Calculated properties

According to r2SCAN, Pd (at 6 GPa) has an average volume per atom of 14.5 Å³ per atom. Experimentally, Pd (Fm-3m) at ambient pressure has a volume of 14.75 Å³/atom (diffraction).

At the MACE-MPA-0 (machine-learned potential) level, LiSrLaHf3O9 in P3m1 shows an enthalpy of formation of -3.42 eV per atom.